Calculated properties

Crystal  Symmetry  Case  Theory  Remark  Result  experiment
Ag₈Cd₃HfGe₄Te₁₂Se₄  No. 8  (20-1) face  r²SCAN+rVV10  perhaps lowered by a distortion  surface energy 0.3 J/m2  -
PtMo7Se16  P1  -  r²SCAN+rVV10  -  density 6.98 g/cm³; energy above competing phases 115 meV/atom; cohesive energy 4.41 eV/atom  -
Sc₁₇TiB₃₆  No. 166  -  r²SCAN  -  density 3.71 g/cm³; energy above competing phases 5 meV/atom; cohesive energy 6.39 eV/atom; states at Fermi level 0.30 per eV per atom  -
MnFe3Al4  P4/mmm  no spin  r²SCAN  -  formation energy 0.0 eV/atom  -
Hf7SiO16  P1  interstitial C  r²SCAN  with the framework broken  binding energy of one added C atom -4.28 eV  -
Zr₃N₄  No. 63  -  r²SCAN  -  volume 12 Å³/atom  Zr3N4 (I-43d): volume = 10.94 Å³/atom (diffraction)
CaV₅O₇  No. 4  (10-1) face  r²SCAN+U  with the H2O and NH3 split  adsorption energy of H2O on a metal or metalloid ion less that of NH3 -0.72 eV  -
Li₂IrGa  No. 216  -  the RPA on formation and cohesion (on r²SCAN's orbitals)  -  formation energy by the RPA -0.40 eV per atom; cohesive energy by the RPA 3.60 eV per atom  -
Sb(N₃)₃  No. 2  (100) face  r²SCAN+rVV10  -  surface energy 0.2 J/m2  -
Sc₆VO₁₂  No. 148  -  HSE  -  theoretical band gap 0.0 eV  -
tetragonal scheelite BiVO₄  No. 88  start: r²SCAN  G₀W₀@r²SCAN  -  least direct gap by G0W0 from r2SCAN 3.57 eV; excess of the least direct gap over the band gap by G0W0 from r2SCAN 0.07 eV  -
SrFe₂O₆  No. 162  -  r²SCAN  -  largest atomic moment 2.30 μB; magnetisation 0.00 T; lead of parallel spins over the best other order -105 meV per magnetic atom  -
MgHf5N6  C2/m  (131) surface  the study of adsorption in HSE06 (starting from r²SCAN's structures)  -  adsorption energy of H by HSE06 -0.641 eV  -
A-type La₂O₃  -  (01-12) face  r²SCAN  -  surface energy 0.9 J/m2  -
chalcopyrite AgAlSe₂  No. 122  (110) face  r²SCAN+rVV10  -  surface energy 0.5 J/m2  -
Ag₂GeSeS₂  No. 36  cobalt at the silver position  r²SCAN, against HSE06's band edges  -  defect's donor level, below the conduction-band bottom 0.45 eV; defect's deepest level, from the nearer band edge 0.45 eV  -
β-Ga2Se3  Cc  (010) surface  band alignment in G0W0 (on r²SCAN's bands)  -  ionisation energy by G0W0 6.49 eV; electron affinity by G0W0 at the most stable face 4.00 eV  -
ZnIn2SnSb4  I-42m  -  r²SCAN+rVV10  -  elongation of the equilibrium shape 1.09; flatness of the equilibrium shape 1; share of the equilibrium shape on its main form of face 47 %; mean surface energy of the equilibrium shape 0.618 J/m²; formation energy of a 5 nm particle 0.024 eV per atom; sphericity of the equilibrium shape 0.95  -
Rb₂NaH₃SeO₆  No. 146  spin-restricted  r²SCAN  -  theoretical band gap 2.0 eV  -
Ag₁₆Cd₈IrSi₇O₃₂  No. 1  -  r²SCAN  -  volume 14 Å³/atom  -
ScNbO₄  No. 15  -  r²SCAN  -  formation energy -3.3 eV/atom  -
Sc4RhIn3  P4/mmm  -  revTPSS  -  volume 20 Å³/atom  -
Ba2Y2O5  C2/m  interstitial C  r²SCAN  -  change of the cell's net moment with one C atom added 2 μB  -
Ag₂MgSiTe₄  No. 121  copper at the magnesium position  the study of a defect (r²SCAN+rVV10, against HSE06's band edges)  -  defect's formation energy in mid-gap, under the growth that favours it 0.08 eV  -
Tl₃HoSe₃  No. 11  -  r²SCAN+rVV10  -  shear modulus 12 GPa; Young's modulus 31 GPa  -
Li₄Sr₃Si₂N₆  No. 12  -  HSE  -  theoretical least direct gap 3.25 eV; theoretical band gap with spin-orbit coupling 3.23 eV  -
WNi₆Al  No. 123  (112) face  r²SCAN  on (112), with the saddle 0.65 eV below the gas  barrier to splitting gaseous H2S in r2SCAN 0.00 eV  -
ordered Mg₀.₂₅Cd₀.₂₅Zn₀.₅O  No. 121  -  r²SCAN  -  formation energy -1.8 eV/atom  -
MnAl₃  No. 139  spin-restricted  r²SCAN  -  formation energy 0.0 eV/atom  MnAl3 (phase not stated): formation enthalpy = -15.3 kcal/mol, or -0.166 eV/atom (298 K)
MgGeTeO₆  No. 149  -  HSE  -  theoretical least direct gap 4.81 eV  -
ScIrAl  No. 62  (011) face  r²SCAN  -  surface energy 1.7 J/m2  -
PtSi₆₄  No. 166  cobalt interstitial defect  r²SCAN, against HSE06's band edges  -  defect's donor level, below the conduction-band bottom 0.38 eV; defect's acceptor level, above the valence-band top 0.58 eV; defect's deepest level, from the nearer band edge 0.38 eV  -